First-principles data

Crystal  Space group  System  Method  Result  experiment
1T-HfSe2  P-3m1  +3% uniaxial strain along [1-100]  rev-vdW-DF2  calculated Eg^dir 1.178 eV  unstrained HfSe2 (1T, P-3m1): smallest direct gap = 2.02 eV (reflectivity)
manganese silver selenide MnAg₃Se₄  #121  no spin  DFT (PBEsol)  volume per atom 23.5 Å³/atom  -
PdS (palladium monosulfide)  #194  +2% biaxial strain in the (0001) plane, other dimensions held  MACE-MPA-0 (machine-learned potential)  elastic strain energy 7.948 meV atom⁻¹; mean in-plane stress (negative in compression) 3.785 GPa  -
rubidium gold rhodium fluoride Rb₂AuRhF₆  #225  -  DFT (r2SCAN)  calculated electronic band gap 1.22 eV  -
Bi₅SiS₄  #87  -  DFT (r2SCAN)  formation energy -0.04 eV per atom  -
tin aluminum tantalum oxide Sn₂AlTaO₆  #148  -  r2SCAN+rVV10  calculated electronic band gap 1.98 eV  -
barium bismuth selenide Ba₆Bi₃Se₂  #139  -  MACE-MPA-0 (machine-learned potential)  minimum optical phonon frequency ω_min at the Γ point (imaginary modes negative) -30.71 cm^-1  -
BiAlPAs  #8  -  DFT (PBEsol)  volume per atom 26.8 Å³/atom  -